Within HSE06, a (010) slab of calcium copper gallium germanide (CaCu2GaGe) in Imm2, #44 (12.2 Å film) is found to have a calculated band gap of 0.00 eV. A (100) slab of Pt-Cu-Ga compound Pt2CuGa in I4/mmm, #139 (7.9 Å film) was studied in r2SCAN, where its calculated band gap equals 0.00 eV. Within HSE06, a (11-20) slab of magnesium platinum palladium germanide (Mg4PtPdGe2) in P-6m2, #187 (6.6 Å film) is found to have a calculated band gap of 0.00 eV. Within HSE06, the Ta-W-Mo compound Ta2W2Mo in R-3m, #166 is found to have a calculated band gap of 0.00 eV. Within HSE06, the Co-Cu-Al compound CoCu2Al4 in Cm, #8 is found to have a calculated band gap of 0.00 eV. A (10-10) slab of Fe-Co-Ni compound Fe6Co5Ni in P-3m1, #164 (10.3 Å film) was studied in HSE06, where its calculated band gap equals 0.00 eV. The (010) surface of BaSrCrO4 in P21/m (5.8 Å film) was studied in HISS, where its calculated band gap equals 4.12 eV. A (100) slab of Ca-Au-In compound CaAuIn in Pnma, #62 (10.9 Å film) was studied in v2-sregTM, where its calculated band gap equals 0.00 eV. Na2LiNb3Rh3In3 in Imm2 was studied in PBEsol, where its calculated band gap equals 0.55 eV. vanadium zinc nitride (V3Zn2N) in P4_132, #213 was studied in AM05, where its calculated band gap equals 0.00 eV. Within B1WC, sodium lanthanum yttrium sulfide (Na2LaYS4) in P2/m, #10 is found to have a calculated band gap of 3.32 eV. The (010) surface of BaCF in C2/m (6.5 Å film) was studied in HSE06, where its calculated band gap equals 3.94 eV. Within PBEsol, a (100) slab of Pb3S2Se in Immm, #71 (10.5 Å film) is found to have a calculated band gap of 0.00 eV. The (010) surface of Ca6Pd5Ag in Cmmm (22.3 Å film) was studied in HSE06, where its calculated band gap equals 0.00 eV. A (101) film of Sr-Ni-Ga compound SrNi2Ga2 (about 12 Å thick (on the ordered crystal's own axes), with Al for the outermost Ga) was studied in HSE06, where its calculated band gap equals 0.00 eV. A (311) slab of fcc Ag (12.2 Å film) was studied in HSE06, where its calculated band gap equals 0.00 eV. Experiment gives bulk Ag (Fm-3m) a band gap of 0 eV (a metal, no gap). Within HSE06, a (010) slab of Ti-Mo compound TiMo3 in Immm, #71 (6.6 Å film) is found to have a calculated band gap of 0.00 eV. Cs2CuMnI3Cl3 in Fmm2, #42 was studied in r2SCAN, where its calculated band gap equals 0.46 eV. A sheet of ZrSnS2Se2 in Pmn2_1, #31 (2 layers) was studied in HISS, where its calculated band gap equals 0.83 eV. A (001) slab of RbInPo in Cmcm, #63 (8.3 Å film) was studied in HSE06, where its calculated band gap equals 0.99 eV. A (110) slab of cadmium mercury sulfide (CdHgS2) in I-42d, #122 (8.3 Å film) was studied in TASK, where its calculated band gap equals 2.13 eV. Within BEEF-vdW, a (100) slab of Ca-Pt-In compound Ca2Pt2In in C2/c, #15 (9.7 Å film) is found to have a calculated band gap of 0.00 eV. beryllium cadmium oxide (BeCdO2) in I-42d, #122 was studied in r2SCAN, where its calculated band gap equals 1.93 eV. Within TASK, Sn3SiO8 in Immm, #71 is found to have a calculated band gap of 3.22 eV. The (010) surface of Sr4Ca3Zn2 in C2/m (4.2 Å film) was studied in PBEsol, where its calculated band gap equals 0.00 eV. Within HSE12, the Ni-Au-Cu-Sn compound Ni2Au3CuSn6 in P-31m, #162 is found to have a calculated band gap of 0.00 eV. Within HSE06, a (110) slab of Ti-Nb-Mo compound TiNb2Mo3 in P4/mmm, #123 (9.0 Å film) is found to have a calculated band gap of 0.00 eV. Within PBEsol, the Ag-Cu-Ni-Sn compound AgCuNiSn in Ama2, #40 is found to have a calculated band gap of 0.00 eV. A (001) slab of Ho-Au compound HoAu2 in I4/mmm, #139 (4.5 Å film) was studied in r2SCAN, where its calculated band gap equals 0.00 eV. Within r2SCAN, the (001) surface of K2SnBr4 in C2/m (15.7 Å film) is found to have a calculated band gap of 2.79 eV. Within r²SCAN+D3(BJ), molybdenum rhenium selenide (MoReSe4) in Pmmn, #59 is found to have a calculated band gap of 0.00 eV. Within HSE06, the (010) surface of SrCuBiS3 in P21/m (7.9 Å film) is found to have a calculated band gap of 2.11 eV.